As measured, Sb2O3 (Fd-3m) has a band gap of 4.2 eV (senarmontite). rVV10 predicts that cubic antimony trioxide has a theoretical bandgap energy of 2.8 eV.
HISS gives InKO6Te2 (Pnma) (at the r2SCAN geometry) a theoretical bandgap energy of 4.5 eV.
Measurements on Ti4O7 (phase not stated) find an optical gap of 0.25 eV (low-temperature phase, absorption onset near 5 um, optical absorption onset). CAM-B3LYP gives tetratitanium heptoxide (Ti4O7) (P-1) (structure from r2SCAN with a Hubbard U correction) a theoretical bandgap energy of 4.4 eV.
Experiment gives Ba5O15Ta4 (P-3m1) an optical gap of 3.97 eV (hexagonal layered perovskite, powder, 298 K, UV-vis diffuse reflectance). r²SCAN0 predicts that hexagonal perovskite Ba5O15Ta4 (at the r2SCAN geometry) has a theoretical bandgap energy of 5.6 eV.
G0W0@HSE06 predicts that O11Pr2Te4 (C2/c) (at the r2SCAN geometry) (remark: 4f levels left out) has a theoretical bandgap energy of 5.7 eV.
In experiments on C (Fd-3m), the band gap is 5.3 eV (diamond, 0 K). r²SCAN with spin-orbit coupling predicts that diamond (carbon) (at the r2SCAN geometry) has a theoretical bandgap energy of 4.4 eV.
Experimentally, AgAlSe2 (I-42d) has a band gap of 2.55 eV (chalcopyrite). B3LYP gives chalcopyrite AgAlSe2 (I-42d) (on the r2SCAN structure) a theoretical bandgap energy of 2.6 eV.
Measurements on AgBr (Fm-3m) find a band gap of 2.68 eV (indirect). DFT-HSE06 predicts that rock-salt silver bromide (Fm-3m) (at the r2SCAN geometry) has a theoretical bandgap energy of 2.0 eV.
In experiments on Sm2O3 (B-form, C2/m), the optical gap is 5.04 eV (film, 298 K, UV absorption edge). an optimally tuned hybrid predicts that B-type samarium oxide (at the r2SCAN geometry) (remark: 4f levels left out) has a theoretical bandgap energy of 5.9 eV.
In experiments on CoBr2 (P-3m1), the band gap is 3.0 eV (film, 1 layer, scanning tunnelling spectroscopy). DFT-HSE06 predicts that cobalt(II) bromide (CoBr2) (P-3m1) (at the r2SCAN+U+rVV10 geometry) has a theoretical bandgap energy of 3.6 eV.
Measurements on LiZnN (F-43m) find a band gap of 1.98 eV (photoacoustic spectroscopy). B3LYP predicts that half-Heusler lithium zinc nitride (at the r2SCAN geometry) has a theoretical bandgap energy of 2.3 eV.
r²SCANh gives hexagonal lanthanum oxysulfide a theoretical bandgap energy of 4.0 eV.
r²SCAN0 predicts that calcium metavanadate (CaV2O6) (C2/m) (at the r2SCAN geometry) has a theoretical bandgap energy of 5.5 eV.
vdW-DF3-opt2 gives pyrite-type manganese ditelluride a theoretical bandgap energy of 0.0 eV.
HSEsol predicts that corundum-type Mg4Ta2O9 (P-3c1) has a theoretical bandgap energy of 6.0 eV.
LAK gives rubidium iron molybdate (RbFeMo2O8) (P-3m1) a theoretical bandgap energy of 2.3 eV.
DD-RSH-CAM with spin-orbit coupling predicts that cubic double perovskite barium magnesium tungstate (at the r2SCAN geometry) has a theoretical bandgap energy of 5.5 eV.
HSE06+D3 predicts that zircon-type europium orthovanadate has a theoretical bandgap energy of 3.6 eV.
B3LYP predicts that bismuth thiophosphate (BiPS4) (Ibca) (geometry optimized at the r²SCAN+rVV10 level) has a theoretical bandgap energy of 2.7 eV.
rev-vdW-DF2 predicts that Ba2In2Se5 (Pbca) has a theoretical bandgap energy of 1.3 eV.
vdW-DF3-opt2 gives yellow-phase cesium tin iodide a theoretical bandgap energy of 2.0 eV.
HSEsol gives NaO6Si2V pyroxene a theoretical bandgap energy of 3.2 eV.
B3LYP gives Ba2Cu3O4Cl2 (I4/mmm) a theoretical bandgap energy of 1.9 eV.
Experimentally, RbBr (Fm-3m) has a band gap of 7.2 eV. QSGW gives B1 rubidium bromide (geometry optimized at the r²SCAN+rVV10 level) a theoretical bandgap energy of 8.6 eV.
Experimentally, Ag2KPS4 (I-42m) has a band gap of 2.92 eV (powder, optical absorption edge). r²SCANh gives Ag2KPS4 (I-42m) (at the r2SCAN geometry) a theoretical bandgap energy of 2.2 eV.
In experiments on Hg3K2S8Sn2 (Aea2), the band gap is 2.39 eV (α, orthorhombic). CAM-B3LYP gives Hg3K2S8Sn2 (Aea2) (geometry optimized at the r²SCAN+rVV10 level) a theoretical bandgap energy of 4.7 eV.
In the lab, YMnO3 (P63cm) shows an optical gap of 1.28 eV (hexagonal, single crystal, 298 K, absorption edge). TASK predicts that YMnO3 (P63cm) (on the r2SCAN+U structure) has a theoretical bandgap energy of 0.9 eV.
In the lab, TlCl (Pm-3m) shows a band gap of 3.2 eV (cubic). PBE0 predicts that B2 thallium chloride (geometry optimized at the r²SCAN+rVV10 level) has a theoretical bandgap energy of 3.4 eV.
r²SCAN, corrected for spin-orbit coupling gives ZnWO4 (P2/c) a theoretical bandgap energy of 3.3 eV.
Experimentally, TiS2 (P-3m1) has a band gap of 0.2 eV (approximate, degenerate semiconductor). revPBE+D3 gives 1T-titanium disulfide a theoretical bandgap energy of 0.0 eV.
Measurements on Al2Mg3O12Si3 (Ia-3d) find a band gap of 8.7 eV (pyrope, 300 K, normal-incidence specular reflectance). revTPSS gives Al2Mg3O12Si3 garnet a theoretical bandgap energy of 5.1 eV.
HSE06, corrected for spin-orbit coupling predicts that pyrite-type osmium diselenide has a theoretical bandgap energy of 0.6 eV.